[r2SCAN+rVV10] Ba3P14 (P21/c): calculated band gap = 1.9 eV
[hybrid DFT (HSE06)] Li2Ca4Si4O13 (P-1): calculated band gap = 6.3 eV
[r2SCAN+rVV10] S1 Sc1 Se1 (Pnma): calculated band gap = 1.1 eV
[hybrid DFT (HSE06)] Al4 C2 S1 Se1 (R3m): calculated band gap = 3.3 eV
[hybrid DFT (HSE06)] Mg3ZnO4 (Cm): calculated band gap = 4.3 eV
[r2SCAN+U] Fe1 O4 Rh1 Zn1 (Imma): calculated band gap = 1.1 eV
[DD-RSH-CAM with spin-orbit coupling] GaAl2N3 (Cmc21): calculated band gap = 5.5 eV; vs observed: GaAl2N3 (alloy, P63mc): band gap 4.87 eV (film, optical transmittance and reflectance)
[hybrid DFT (HSE06)] Os₂Si₃ (osmium sesquisilicide) (P4̄c2): calculated band gap = 1.3 eV; vs observed: Os2Si3 (Pbcn): band gap 2.3 eV (direct, approximate)
[r2SCAN+D4] C₃H₈S₂ (P2₁/c): calculated band gap = 4.3 eV
[hybrid DFT (HSE06)] Ag1 Al1 Cs2 F6 (Fm3̄m): calculated band gap = 5.7 eV
[r2SCAN+rVV10] Ba1 O1 Se1 Zn1 (Cmcm): calculated band gap = 2.4 eV
[DFT (r2SCAN)] InAl(BO3)2 (R-3): calculated band gap = 4.8 eV
[r2SCANh] Pb₄Zr₃TiO₁₂ (PZT 75/25) (I4mm): calculated band gap = 3.3 eV
[an optimally tuned hybrid with spin-orbit coupling] Ca2Ta2O7 (P21): calculated band gap = 5.7 eV
[DFT (r2SCAN)] Cr1 O5 Ti2 (C2/c): calculated band gap = 0.0 eV
[hybrid DFT (HSE06)] Al1 I1 O6 Sr1 (P312): calculated band gap = 4.8 eV
[hybrid DFT (HSE06)] Ge2 O6 Zr1 (P3̄1m): calculated band gap = 5.3 eV
[hybrid DFT (HSE06)] HP-bismuth oxide: calculated band gap = 2.7 eV; vs observed: Bi2O3 (phase not stated): band gap 2.8 eV (300 K, direct)
[hybrid DFT (HSE06)] Ge2 La1 O7 Sc1 (C2): calculated band gap = 5.8 eV
[r2SCAN+rVV10] beta-tin selenide (Cmcm): calculated band gap = 0.3 eV; vs observed: SnSe (Pnma): band gap 0.9 eV (indirect)
[DFT (r2SCAN)] Li1 O8 (R3̄m): calculated band gap = 0.0 eV
[hybrid DFT (HSE06)] Co2 O3 Sc2 Se2 (Immm): calculated band gap = 0.3 eV
[DFT (r2SCAN)] Co2 Cu1 Ge2 (Pmma): calculated band gap = 0.0 eV
[hybrid DFT (HSE06)] double perovskite Sr₂GdRuO₆: calculated band gap = 2.4 eV